Ag3Pd5 (C2/m), C2/m ordering, 46% unlike pairs by hybrid DFT (HSE06) → N(E) within ~0.2 eV of EF 0.525 states/eV per atom
In2Te (Fmm2) by DFT (r2SCAN) → N(E) within ~0.2 eV of EF 0.286 states/eV per atom, mean Fermi velocity ⟨vF⟩ 6.974 10⁵ m/s
W2VS3Se3 (Cm) by r²SCAN+D3(BJ) → N(E) within ~0.2 eV of EF 0.369 states/eV per atom
strontium nickelate (SrNiO3) (Pm-3m) by r²SCAN+rVV10 → N(E) within ~0.2 eV of EF 0.829 states/eV per atom, spin polarization around the Fermi energy -74.92 %
CoFeNi2Pt2 (P-6m2), pressure: 4 GPa by MS-PBEl → N(E) within ~0.2 eV of EF 0.711 states/eV per atom, spin polarization around the Fermi energy -59.21 %, largest local spin magnetic moment μ_spin 3.084 μB
NTi2Zr (Cmmm) by hybrid DFT (HSE06) → N(E) within ~0.2 eV of EF 0.267 states/eV per atom, mean Fermi velocity ⟨vF⟩ 5.641 10⁵ m/s
fcc nickel, (110) in-plane biaxial strain of +1.5% by OFR2 → N(E) within ~0.2 eV of EF 1.502 states/eV per atom, mean Fermi velocity ⟨vF⟩ 2.992 10⁵ m/s, spin polarization around the Fermi energy -78.24 %, largest local spin magnetic moment μ_spin 0.684 μB, strain-induced change in total energy 5.950 meV per atom, average of the two in-plane principal stresses (tension taken as positive) 6.278 GPa; vs experiment: unstrained Ni (Fm-3m): ordered moment 0.62 μB (for Ni, neutron scattering)
HfInPd2 (P4/mmm), under uniaxial strain of -0.75% in the [100] direction by MS-PBEl → N(E) within ~0.2 eV of EF 0.475 states/eV per atom, mean Fermi velocity ⟨vF⟩ 4.400 10⁵ m/s, strain-induced change in total energy 0.264 meV per atom, stress along the uniaxial loading direction (positive for tension) -0.500 GPa
BaBiO6PbSn (F-43m) by DFT (LDA) → N(E) within ~0.2 eV of EF 0.110 states/eV per atom
IrCo2AgAl4 (R-3m), on the lattice of IrCo2NiAl4 by DFT (PBEsol) → N(E) within ~0.2 eV of EF 0.610 states/eV per atom
AgCoLa2 (P21/m), under uniaxial strain of -0.75% in the [010] direction by DFT (r2SCAN) → N(E) within ~0.2 eV of EF 0.706 states/eV per atom
CuGaU (P63/mmc) by DFT (PBEsol) → N(E) within ~0.2 eV of EF 1.320 states/eV per atom, spin polarization around the Fermi energy 45.51 %, largest local spin magnetic moment μ_spin 1.950 μB
Sc3Ru2Ga (P4/mmm), +2% biaxial strain in the (001) plane, other dimensions held by DFT (r2SCAN) → N(E) within ~0.2 eV of EF 0.463 states/eV per atom, strain-induced change in total energy 11.99 meV per atom, average of the two in-plane principal stresses (tension taken as positive) 5.327 GPa
AsGaSe2Te (R3m), pressure: 8 GPa by DFT (LDA) → N(E) within ~0.2 eV of EF 0.246 states/eV per atom
Pt2SSe5V (P3m1) by mBEEF → N(E) within ~0.2 eV of EF 0.402 states/eV per atom, spin polarization around the Fermi energy 61.93 %, largest local spin magnetic moment μ_spin 1.853 μB
OsRuRh8 (P2/m) by DFT (PBEsol) → N(E) within ~0.2 eV of EF 1.147 states/eV per atom
CHfTa2 (Cmmm) by HSE03 → N(E) within ~0.2 eV of EF 0.427 states/eV per atom, mean Fermi velocity ⟨vF⟩ 5.003 10⁵ m/s
Mg2Cd3AgCu2 (C222) by MS-B86bl → N(E) within ~0.2 eV of EF 0.222 states/eV per atom
argentic fluoride (AgF2) (Cmce), (010) plane strained biaxially by +1.5%, remaining dimensions unchanged by rVV10 → N(E) within ~0.2 eV of EF 0.609 states/eV per atom, strain-induced change in total energy 3.001 meV per atom, average of the two in-plane principal stresses (tension taken as positive) 2.221 GPa
AlBa3GaSn2 (Imm2) by HISS+SOC → N(E) within ~0.2 eV of EF 0.269 states/eV per atom
Co2CuAl3 (P4/mmm) by DFT (PBEsol) → N(E) within ~0.2 eV of EF 0.411 states/eV per atom
AuGeRh2 (Fm-3m) by DFT (LDA) → N(E) within ~0.2 eV of EF 0.637 states/eV per atom, mean Fermi velocity ⟨vF⟩ 3.767 10⁵ m/s
Ir2Mg2TiVZn2 (P-4m2) by r²SCAN+SOC → N(E) within ~0.2 eV of EF 0.656 states/eV per atom
AgBa2Pd3Zn4 (C222) by DFT (r2SCAN) → N(E) within ~0.2 eV of EF 0.472 states/eV per atom